First-principles data

rev-vdW-DF2 predicts that AlB2-type TiB2 [P6/mmm] has a volume of 8 Å³ per atom. Measurements on TiB2 (P6/mmm) find a volume of 8.59 Å³/atom (diffraction). vdW-DF3-opt2 predicts that Ba3Ho2P4S16 [Pbcn] has an energy of formation of -1.3 eV per atom.